First-principles data

At the hybrid DFT (HSE06) level, Cd3Te2S (#157) shows a calculated min. direct gap of 1.20 eV.

According to hybrid DFT (HSE06), ordered SiAs0.5P0.5 (#160) has a calculated min. direct gap of 2.40 eV.

According to HSE06+D3, ordered Hg0.2Cd0.8Te (#160) has a calculated min. direct gap of 1.13 eV, a ρ_calc of 6.38 g/cm³ and a decomposition energy (negative if stable) of 2 meV per atom. In the lab, Hg0.2Cd0.8Te (alloy, F-43m) shows a band gap of 1.05 eV (300 K, optical transmission).

According to r2SCAN+U+rVV10, KMnZrF7 (#12) has a calculated min. direct gap of 4.76 eV.

According to hybrid DFT (HSE06), YNbO4 (#13) has a calculated min. direct gap of 5.34 eV and a calculated band gap with SOC of 4.97 eV. When YNbO4 (monoclinic fergusonite, C2/c) is measured, the band gap is 4.56 eV (powder, 300 K, diffuse reflectance) and the band gap is 4.55 eV (powder, UV-vis diffuse reflectance).

According to r2SCANh, LiZn2AlS4 (#82) has a calculated min. direct gap of 4.16 eV, a ρ_calc of 3.12 g/cm³ and a decomposition energy (negative if stable) of 12 meV per atom.

At the hybrid DFT (HSE06) level, YNb3O6 (#189) shows a calculated min. direct gap of 2.28 eV and a ρ_calc of 6.10 g/cm³.

At the hybrid DFT (HSE06) level, MnGe2O5 (Pnma) shows a calculated min. direct gap of 2.43 eV, a ρ_calc of 4.48 g/cm³ and a decomposition energy (negative if stable) of 55 meV per atom.